Simulation summary

compound; space group; case; theory; remark; result; expt.
Zr4RuCu; Cmmm; -; MACE-MPA-0 (machine-learned potential); -; mean atomic volume 19.3 Å³ per atom; -
NbRh2Zn; I4/mmm, No. 139; -; LDA; -; "near-Fermi-level density of states (DOS, window half-width ≈ 0.2 eV) 0.377 states/eV per atom; Fermi velocity averaged over the Fermi surface 5.563 10⁵ m/s"; -
Al6As5N; P31m, No. 157; -; PET-OMat-S+D3(BJ) (machine-learned potential); -; formation energy per atom -0.51 eV per atom; -
BeCd3Se2Te2; Fmm2, No. 42; -; SG4; -; bulk modulus K 51 GPa; -
Al4As3In3P4; R3m, No. 160; -; mBEEF; -; mean atomic volume 23.6 Å³ per atom; -
Zr2B; R3m; -; HSE12s; -; near-Fermi-level density of states (DOS, window half-width ≈ 0.2 eV) 0.483 states/eV per atom; -
BaSe; P63/mmc, No. 194; -; GW (G0W0 from HSE06); -; calculated band gap 3.20 eV; BaSe (NaCl type, Fm-3m): band gap 3.42 eV (single crystal, 2 K, indirect, X conduction band to Γ valence band)
Y2O3; C2/m; -; r2SCAN+rVV10; -; mean atomic volume 13.4 Å³ per atom; Y2O3 (Ia-3): volume 14.91 Å³/atom (diffraction)
epsilon-MoO3; -; -; mBJ; -; calculated band gap 2.67 eV; MoO3 (Pnma): band gap 2.9 eV (direct)
S3Se; P1, No. 1; -; HSE06+D3; -; "frequency of the highest optical mode at Γ in the computed cell 509.8 cm-1; ΔE_mix vs. C2221 S and C2221 Se 19.26 meV/atom"; -
zinc-blende Si0.5Ge0.5; -; at 6 GPa; WC; -; mean atomic volume 20.4 Å³ per atom; -
TaW5; Cmmm, No. 65; -2.4% uniaxial strain along [001]; r²SCAN; -; "a 4.547 Å; cell parameter along the b axis 9.630 Å; c-axis length 4.396 Å; volumetric mass density 18.98 g/cc; mean nearest-neighbour distance 2.712 Å; min. Ta–1NN distance 2.730 Å"; -
TaNb2; Cmmm; -; r²SCAN; -; near-Fermi-level density of states (DOS, window half-width ≈ 0.2 eV) 1.401 states/eV per atom; -
B2CoO4; C2/c, No. 15; -; SCAN; not the ground state; calculated band gap 0.26 eV; -
LaPb2; I41/amd, No. 141; -; GAM; -; formation energy per atom -0.04 eV per atom; LaPb2 (phase not stated): formation enthalpy -180.8 kJ/mol (direct isoperibol calorimetry)
BiI6Rh; C2, No. 5; -1.5% uniaxial strain along [100]; rVV10; -; mean atomic volume 38.5 Å³ per atom; -